{"compound": "FeCo5Mg2", "space_group": "I4/mmm", "method": "MACE-MPA-0 (machine-learned potential)", "volume [Å³/atom]": 12.6}
{"compound": "trigonal ZrMoS2Te2", "space_group": "P3m1, no. 156", "method": "r2SCAN+D3(BJ)", "volume [Å³/atom]": 23.8}
{"compound": "tetragonal RuMnIr6", "space_group": "P4/mmm, no. 123", "method": "PET-OMat-S (machine-learned potential)", "volume [Å³/atom]": 14.2}
{"compound": "trigonal TlMgSbBr6", "space_group": "P312, no. 149", "method": "HSE06", "volume [Å³/atom]": 36.0}
{"compound": "tetragonal CoPtSi", "space_group": "P4/nmm, no. 129", "system": "uniaxial strain ε = -2.25% along [001]", "method": "PBEsol", "volume [Å³/atom]": 12.4}
{"compound": "orthorhombic Lu3HfN4", "space_group": "Cmmm, no. 65", "method": "PET-OMAD-S (machine-learned potential)", "volume [Å³/atom]": 12.3}
{"compound": "orthorhombic MgZnO2", "space_group": "Pmmn, no. 59", "method": "MACE-MPA-0 (machine-learned potential)", "volume [Å³/atom]": 9.9}
{"compound": "monoclinic Ba4Sn3Ge9", "space_group": "Cm, no. 8", "system": "uniaxial strain ε = +1.6% along [001]", "method": "HSE06", "volume [Å³/atom]": 26.6}
{"compound": "tetragonal Nb7Mo", "space_group": "P4/mmm, no. 123", "method": "SevenNet-0 (machine-learned potential)", "volume [Å³/atom]": 18.0}
{"compound": "tetragonal FeCdGe2As4", "space_group": "I-4, no. 82", "method": "PBEsol", "volume [Å³/atom]": 23.1}
{"compound": "ZrNi2Si2", "space_group": "I4/mmm", "system": "+1% biaxial strain in the (100) plane", "method": "MACE-MPA-0 (machine-learned potential)", "volume [Å³/atom]": 13.9, "measured": "unstrained ZrNi2Si2 (I4/mmm): volume = 13.61 Å³/atom (diffraction)"}
{"compound": "tetragonal LiY2Cu2", "space_group": "P4/mbm, no. 127", "method": "PET-MAD-S 1.6 (machine-learned potential)", "volume [Å³/atom]": 21.4}
{"compound": "tetragonal ZnIn2CdF6", "space_group": "P4/mmm, no. 123", "system": "P = 3 GPa", "method": "PET-OMAD-S (machine-learned potential)", "volume [Å³/atom]": 14.9}
{"compound": "trigonal Li2TeF6", "space_group": "P-31m, no. 162", "system": "P-31m ordering, 33% unlike pairs", "method": "PBEsol", "volume [Å³/atom]": 11.4}
{"compound": "antiperovskite Ti3AlN", "system": "+1.5% (111) biaxial strain", "method": "PET-OMAD-S (machine-learned potential)", "volume [Å³/atom]": 13.8}
{"compound": "hexagonal P2Br3I3", "space_group": "P-6, no. 174", "system": "P = 3 GPa", "method": "SCAN+rVV10", "volume [Å³/atom]": 29.1}
{"compound": "Sc8ZrP6", "space_group": "R-3", "system": "at 1.5 GPa", "method": "r2SCAN+D3(BJ)-ATM", "volume [Å³/atom]": 19.9}
{"compound": "triclinic TaMo4Se10", "space_group": "P1, no. 1", "method": "GFN1-xTB (tight binding)", "volume [Å³/atom]": 19.4}
{"compound": "hexagonal Y2H2BrI3", "space_group": "P-6m2, no. 187", "system": "P3m1 ordering, 15% unlike pairs", "method": "r2SCAN+D3(BJ)", "volume [Å³/atom]": 25.5}
{"compound": "trigonal YAl5B2N8", "space_group": "P3m1, no. 156", "method": "r2SCAN", "volume [Å³/atom]": 10.1}
{"compound": "rhombohedral LuSiO", "space_group": "R-3m, no. 166", "method": "TM", "volume [Å³/atom]": 16.1}
{"compound": "rhombohedral CdGaSbS", "space_group": "R3m, no. 160", "method": "r2SCAN", "volume [Å³/atom]": 27.2}
{"compound": "Be3Cd3SeTe5", "space_group": "P3m1", "method": "MACE-MPA-0 (machine-learned potential)", "volume [Å³/atom]": 28.3}
{"compound": "Ga3NAs2", "space_group": "P3m1", "method": "PET-MAD-S 1.6 (machine-learned potential)", "volume [Å³/atom]": 18.8}